Computed values

Q: What does DFT-r2SCAN give for 3C-germanium carbide?
A: The theoretical band-gap energy is 1.90 eV.

Q: What does DFT-r2SCAN give for Bi2CaO6(0001) (P-31m, no. 162)?
A: The E_surf is 0.72 J/m2.

Q: What does DFT-r2SCAN give for Ni3O16Zn10 (C2/m, no. 12) (temperature: 300)?
A: The lattice thermal conductivity along [001] at room temperature obtained by solving the BTE with r2SCAN force constants is 1.77 W m⁻¹ K⁻¹.

Task: estimate the r2SCAN+rVV10 result for GeIn2MgN4(102) (I-4, no. 82).
Answer: E_surf 1.93 J/m2

Task: estimate the r2SCAN+U with independent particles and G0W0's gap, where absorption reaches 1 per μm result for molybdenum trioxide (R3c, no. 161) (gap: G0W0, wavelength: 193, thickness: 500) (remark: by direct transitions alone, 0.15 eV above the indirect gap).
Answer: photon energy at which the absorption coefficient reaches 1 μm⁻¹ 4.06 eV

Task: estimate the DFT-HSE06 result for B2 calcium telluride.
Answer: theoretical lowest direct bandgap 0.37 eV

Task: estimate the DFT-r2SCAN result for zirconium digermanide (Cmcm, no. 63).
Answer: mass per unit volume 7.17 g/cm^3, decomposition energy (negative if stable) -43 meV/atom, atomisation energy per atom 5.11 eV/atom and N(EF) 0.26 per eV per atom

Task: estimate the r2SCAN+U result for Fe2Cr3O12 (Pbcn).
Answer: total magnetic moment per atom 0.00 μ_B/atom

Q: What does anisotropic Eliashberg theory in PBEsol give for LiZn2GeO4 (I-42m)?
A: The superconducting transition temperature from anisotropic Eliashberg theory is 9.5 K.

Task: estimate the DFT-HSE06 result for bixbyite yttrium oxide.
Answer: total magnetic moment per atom 0.00 μ_B/atom

Task: estimate the DFT-r2SCAN result for Ba2InS6U (P21/c, no. 14).
Answer: V/N 26.5 Å3/atom

Q: What does DFT-PBEsol give for NiPdRh2Y4(12-38) (R-3m, no. 166) (NM calculation)?
A: The vacuum work function is 3.17 eV.

Q: What does DFT-r2SCAN give for Au4HfSc (P4/mmm, no. 123)?
A: The elastic shear modulus is 60 GPa and the elastic modulus is 160 GPa.

Task: estimate the r2SCAN+rVV10 result for AgB2Cd2NaS6 (P1, no. 1).
Answer: total magnetic moment per atom 0.00 μ_B/atom

Q: What does r2SCAN+U give for pyrochlore Lu2Mn2O7?
A: The bulk modulus B is 216 GPa.

Task: estimate the DFT-r2SCAN result for GeLa4LuPb3 (C2/m, no. 12) (remark: the magnetic order is undecided).
Answer: maximum magnetic moment on an individual atom 0.05 μ_B, volume magnetization μ0M 0.02 T and magnitude of the spin polarisation of the Fermi-level density of states 0.00 %

Task: estimate the DFT-r2SCAN result for B4MgTi (P6/mmm, no. 191).
Answer: elastic shear modulus 165 GPa and elastic modulus 384 GPa

Task: estimate the r2SCAN+rVV10, from the Fermi surface result for As2Ni2Sm (I4/mmm, no. 139).
Answer: average Drude plasma frequency 4.43 eV

Task: estimate the DFT-r2SCAN result for P2Pd2Rb (P4/mmm, no. 123).
Answer: square root of the Fermi-surface average of v_F² 4.20 10⁵ m/s, plasma frequency ωp along a 4.75 eV, ωp,b 4.75 eV, c-axis plasma frequency 1.16 eV and intermediate-to-minimum plasma frequency ratio 4.1

Task: estimate the r2SCAN+rVV10 result for B2HgS2 (P-3m1, no. 164).
Answer: V/N 16.2 Å3/atom

Q: What does r2SCAN+rVV10 give for antimony(III) oxyfluoride (P4/nmm, no. 129)?
A: The V/N is 13.6 Å3/atom.
As measured, SbOF (Pnma) has a volume of 16.62 Å³/atom (diffraction).

Task: estimate the rev-vdW-DF2 result for Ba8Bi3C6H6Te3I4F15 (P3, no. 143).
Answer: total magnetic moment per atom 0.00 μ_B/atom

Q: What does r2SCAN+rVV10 give for BH4P (Pmmn, no. 59)?
A: The V/N is 10.0 Å3/atom.

Q: What does r2SCAN, from the optical spectrum give for CaNd3Te4 (Pm-3m, no. 221)?
A: The plasma frequency of the conduction electrons is 4.90 eV.

Q: What does r2SCAN+rVV10 give for Nb2SiTe4 (P21/c, no. 14)?
A: The formation enthalpy is -0.56 eV/atom.

Q: What does DFT-r2SCAN give for Be2Fe (P-62m, no. 189) (NM calculation)?
A: The formation enthalpy is 0.23 eV/atom.

Task: estimate the r2SCAN+U result for cesium dimolybdate (Cc, no. 9).
Answer: theoretical band-gap energy 3.57 eV

Q: What does strained cells' stresses (r2SCAN+rVV10) give for NaSnTe3Y (Imm2, no. 44) (temperature: 600, bands: hse06, carriers: holes, doping: 19)?
A: The AMSET input longitudinal modulus is 67 GPa.

Task: estimate the DFT-r2SCAN result for MnFeS2 (P-3m1).
Answer: bulk modulus B 88 GPa

Q: What does DFT-r2SCAN give for B24H4La3Sr2 (I4/mmm, no. 139)?
A: The elastic shear modulus is 97 GPa and the elastic modulus is 230 GPa.

Q: What does r2SCAN+U give for Ba6Fe4Ga2Si3O21 (P2)?
A: The elastic shear modulus is 38 GPa and the elastic modulus is 99 GPa.

Q: What does r2SCAN+rVV10 give for Be4GeTe5 (P3m1, no. 156)?
A: The total magnetic moment per atom is 0.00 μ_B/atom.